DFT results

[rev-vdW-DF2+U] BaMnSb2 in I-4m2, at 8 GPa: largest local magnetic moment (spin contribution) = 4.279 μ_B [experiment: BaMnSb2 (I4/mmm): ordered moment 3.95 μB (for Mn, at 4 K, by neutron diffraction, on a single crystal)]
[rev-vdW-DF2] MnPS3 in C2/m, +0.5% biaxial strain in the (001) plane: largest local magnetic moment (spin contribution) = 4.165 μ_B, energy difference ΔE with respect to the unstrained lattice = 0.328 meV/atom, mean in-plane stress σ∥ (positive = tensile) = 0.642 GPa [experiment: unstrained MnPS3 (monoclinic layered, antiferromagnetic, C2/m): ordered moment 4.43 μB (for Mn, neutron powder diffraction)]
[HSE06] Cu2 Ga1 O8 Sc3 in #166, -1.5% (11-20) biaxial strain: largest local magnetic moment (spin contribution) = 0.795 μ_B
[GGA-PBE] Co10 Ga3 La1 in #42: largest local magnetic moment (spin contribution) = 1.620 μ_B
[PBE+U] Co1 La3 O6 in #36: largest local magnetic moment (spin contribution) = 2.960 μ_B
[GGA-PBE] Fe1 Ge3 Li8 Zn1 in #161: largest local magnetic moment (spin contribution) = 2.590 μ_B
[PBE+U] RbMn3F12 in I4/m: largest local magnetic moment (spin contribution) = 4.630 μ_B
[PBE+U] Fe1 O10 Sr4 V2 in #139: largest local magnetic moment (spin contribution) = 4.240 μ_B
[PBE+U] Al2 Fe3 O8 V1 in #12: largest local magnetic moment (spin contribution) = 3.740 μ_B
[HSE06] Ba2 O6 Ru1 Ti1 in #225: largest local magnetic moment (spin contribution) = 1.169 μ_B
[HSE06] Hf1 O8 Ta1 Ti2 in #44: largest local magnetic moment (spin contribution) = 0.759 μ_B
[rSCAN] α-FeF3: largest local magnetic moment (spin contribution) = 4.046 μ_B [experiment: ordered moment 4.45 μB (rhombohedral, for Fe, neutron diffraction)]
[r²SCAN] Ca2 Fe1 In2 O6 in #12: largest local magnetic moment (spin contribution) = 3.910 μ_B
[PBE+U] Ca1 Cd1 Cr2 O6 in #26: largest local magnetic moment (spin contribution) = 2.190 μ_B
[PBE+U] F2 Ni2 O9 Ti4 in #12: largest local magnetic moment (spin contribution) = 1.800 μ_B
[PBE+U] Ba3 O5 V1 in #140: largest local magnetic moment (spin contribution) = 0.950 μ_B
[GGA-PBEsol] Te1 V1 in #63: largest local magnetic moment (spin contribution) = 1.944 μ_B
[GGA-PBEsol] Al1 Cr1 F5 in #71: largest local magnetic moment (spin contribution) = 3.035 μ_B
[r²SCAN] F5 K2 O1 V1 in #15: largest local magnetic moment (spin contribution) = 0.000 μ_B
[GGA-PBE] Ba1 Mn2 O6 Sr1 in #187, AFM, alternating (0001) planes: largest local magnetic moment (spin contribution) = 2.532 μ_B
[HSEsol] Cu1 Mn2 S4 in #227, under 1.5 GPa pressure: largest local magnetic moment (spin contribution) = 3.884 μ_B
[PBE+U] Fe1 Ge2 Na2 O6 in #43: largest local magnetic moment (spin contribution) = 3.710 μ_B
[HSE06] Hf1 O8 Ta2 Ti1 in #65: largest local magnetic moment (spin contribution) = 0.886 μ_B
[PW91+U] Eu1 Hf1 K1 O6 W1 in #216, under 6 GPa pressure: largest local magnetic moment (spin contribution) = 6.734 μ_B
[HSE03] Cr1 Ge1 Te3, 2D slab: largest local magnetic moment (spin contribution) = 3.367 μ_B
[r²SCAN] Ge1 O8 V3 in #5: largest local magnetic moment (spin contribution) = 1.280 μ_B
[PBE+U] CaCuCrF6 in P-31c: largest local magnetic moment (spin contribution) = 2.950 μ_B
[r²SCAN] Cr7 O12 Pt1 in #148: largest local magnetic moment (spin contribution) = 3.070 μ_B
[HSE06] Fe2TeO6 in P42/mnm, spins alternating (100) planes: largest local magnetic moment (spin contribution) = 4.025 μ_B [experiment: Fe2TeO6 (P42/mnm): ordered moment 4.19 μB (for Fe, 4.2 K)]
[HSE06] CuH4CoO4 in P-1, +1.6% uniaxial strain along [100]: largest local magnetic moment (spin contribution) = 2.631 μ_B
[LDA] Cr3 K1 O8 in #12, -2% [001] uniaxial strain: largest local magnetic moment (spin contribution) = 1.703 μ_B
[PBE+U] Ba1 Ni1 O4 Y1 in #62: largest local magnetic moment (spin contribution) = 1.410 μ_B